Calculations on Y6Sb5S in C2/m (at the lattice parameters of Y6As5S) with r²SCAN-L yield an electronic DOS in a window of about ±0.4 eV centered on the Fermi energy of 0.192 states/eV per atom.
With DFT-PBEsol, we obtain for PdAu in Fd-3m (remark: doubtful: the k-mesh, or the interpolation on it, may be too coarse) an electronic DOS in a window of about ±0.4 eV centered on the Fermi energy of 0.836 states/eV per atom.
Calculations on Au4MnSe4 in I-42m with DFT-HSE06 yield a mean atomic volume of 24 Å^3/atom.
With DFT-PBEsol, we obtain for La2Ni4GaAl3 in P-4m2 an electronic DOS in a window of about ±0.2 eV centered on the Fermi energy of 0.797 states/eV per atom.
Calculations on LaAuCuGa2 in P4/nmm (-0.5% biaxial strain in the (001) plane) with DFT-PBEsol yield a mean atomic volume of 19 Å^3/atom.
Calculations on CO2 in P42/mnm (initialized in the P42/mnm phase) with r²SCAN+D3(BJ)-ATM yield an E_f of -1.4 eV atom⁻¹.
With DFT-r2SCAN, we obtain for Ba3Ti2O7 in Imm2 (-1% biaxial strain in the (010) plane) a first-shell Ba bond distance (max.) of 2.866 Å and a relative change in the (010) interplanar spacing of 0.771 %.
With DFT-PBEsol, we obtain for AlB2-type PuB2 in P6/mmm (+1% [0001] uniaxial strain) (remark: not the ground state) a mean atomic volume of 11 Å^3/atom. As measured, unstrained PuB2 (P6/mmm) has a volume of 11.38 Å³/atom (diffraction).
Calculations on SrPbMo2O8 in I-4 (+0.8% [001] uniaxial strain) with HSE06+BSE (remark: doubtful: the k-points may have missed a band edge, or a crossing of bands) yield a binding energy of the first direct exciton of 1.170 eV.
With r²SCANh, we obtain for LiHg2TlTe4 in I-42m a theoretical energy band gap of 0.8 eV.
With DFT-r2SCAN, we obtain for TiCr2 in Fd-3m (at 8 GPa) a theoretical energy band gap of 0.0 eV.
Calculations on K2PdH6 in Fm-3m with DFT-r2SCAN yield a mean atomic volume of 15 Å^3/atom.